DFT results

SevenNet-l3i5 (machine-learned potential) predicts that MgInSnAs in P4mm has an E_f of -0.09 eV per atom.
HSE06+D3 gives Zr2SnS6 in P-3m1 (-3.6% biaxial strain in (0001), no Poisson relaxation) a theoretical VBM–CBM gap of 1.34 eV.
MACE-MPA-0+D3(BJ) (machine-learned potential) predicts that AgHgS in Ima2 has an atomic volume of 25.7 Å³ per atom.
HISS predicts that Sc2Pd9Ga in P4/mmm has an atomic volume of 15.4 Å³ per atom.
EAM (force field) predicts that NiPdTi2 in Pm (remark: doubtful) has an atomic volume of 15.6 Å³ per atom.
MACE-MPA-0 (machine-learned potential) predicts that MgFe2B2 in I4/mmm (remark: not the ground state) has a bulk modulus B0 of 140 GPa.
Experiment gives Ar (solid, Fm-3m) a shear modulus of 1 GPa (76.8 K, Hill average of single-crystal elastic constants), a Young's modulus of 2.6 GPa (76.8 K, Hill average of single-crystal elastic constants) and a Poisson's ratio of 0.25 (0 K, sonic). rVV10 predicts that hcp argon in P6_3/mmc has a Hill-averaged shear modulus GH of 2.35 GPa, an isotropic Young's modulus in the Voigt–Reuss–Hill (VRH) scheme of 6.03 GPa, an E − E_fcc of -0.01 meV/atom and a Poisson's ratio (Voigt–Reuss–Hill average) of 0.283.
Experiment gives C10H8 (P21/c) at ambient pressure a band gap of 5.0 eV (lower end of the quoted range of measured gaps). rVV10 gives naphthalene in P2_1/c (at 0.5 GPa) a theoretical direct band gap of 2.981 eV.
PET-OMat-S (machine-learned potential) predicts that Ti3Co2Si3 in Cmcm (-2.4% uniaxial strain parallel to [010]) has an atomic volume of 13.5 Å³ per atom.
PBEsol gives Pb2CdS2Se in Imm2 (+0.75% shear strain between [001] and [100]) a reciprocal of the direction-averaged inverse hole effective mass of 0.211 m_e, a strain energy Es of 0.155 meV/atom and a shear stress component of 0.269 GPa.
PBEsol gives FePd6Au in P4/mmm a net magnetization of 0.59 Bohr magnetons per atom.
SevenNet-l3i5 (machine-learned potential) predicts that ZrAuF6 in Fm-3m has an E_f of -2.59 eV per atom.